| compound | symmetry | case | method | remark | result | observed |
|---|---|---|---|---|---|---|
| GaCoGe | P4/nmm, tetragonal | ε_biax = +1.2% in the (001) plane | DFT (LDA) | - | theoretical band gap 0.00 eV | - |
| LiLa2CuO2S2 | P-4m2 | - | DFT-PBEsol | without LO-TO splitting | maximum zone-center phonon frequency (no LO-TO splitting) 483 cm-1 | - |
| Pb₂IrLa | Cmcm, orthorhombic | - | BEEF-vdW | doubtful: it includes the strain energy of another functional's geometry | enthalpy of formation -0.22 eV per atom | - |
| Sc4GeAsTe2 | P2/m | - | OFR2 | - | enthalpy of formation -1.30 eV per atom | - |
| W₂V | P2₁/m, monoclinic | - | RPA@r2SCAN | - | enthalpy of formation -0.05 eV per atom | - |
| Cd₃Mg₂Se₄Te | Imm2, orthorhombic | - | DFT-PBEsol | doubtful | directionally averaged hole effective mass (harmonic mean) 0.306 m_0 | - |
| TaRuCu3Pt | Cm | Cm order with 42% unlike pairs | MS-PBEl | doubtful: it includes the strain energy of another functional's geometry | enthalpy of formation -0.08 eV per atom | - |
| Cu₇W₆ | R3̄m, rhombohedral | +1% strain applied along the [11̄00] axis | DFT-HSE06 | - | electronic density of states near the Fermi level (within about 0.4 eV) 0.475 states/eV per atom | - |
| Mn2FePd9 | P-3m1 | - | PET-OMat-S (machine-learned potential) | - | enthalpy of formation -0.21 eV per atom | - |
| Al₄BN₄As | R3m, rhombohedral | - | DFT-r2SCAN | - | enthalpy of formation -0.96 eV per atom | - |
| GaIn₃Ni₈Fe₄ | Pm3̄m, cubic | - | DFT-PBEsol | - | electronic density of states near the Fermi level (within about 0.4 eV) 1.015 states/eV per atom; spin polarization near EF -54.88 %; max. atomic spin moment ms 2.932 μB | - |
| C₆H₄BrNO | P2₁/c, monoclinic | P = 2 GPa | HSE06+D3 | - | volume per atom 10.8 A^3/atom | C6H4BrNO (P21/c) at ambient pressure: volume = 12.52 Å³/atom (290 K, diffraction) |
| CO₂ | Cmce, orthorhombic | P = 4 GPa | SCAN0 | - | theoretical band gap 9.65 eV | - |
| Ga₆Mn | Cmcm, orthorhombic | - | MACE-MPA-0 (machine-learned potential) | - | enthalpy of formation -0.06 eV per atom | - |
| RuCoCaGe₂ | I4̄m2, tetragonal | - | DFT-PBEsol | - | electronic density of states near the Fermi level (within about 0.2 eV) 0.593 states/eV per atom | - |
| AlGaPAs | P3m1, trigonal | ε_biax = +1.5% in the (0001) plane | LDA (VWN) | - | theoretical direct band gap 0.791 eV | - |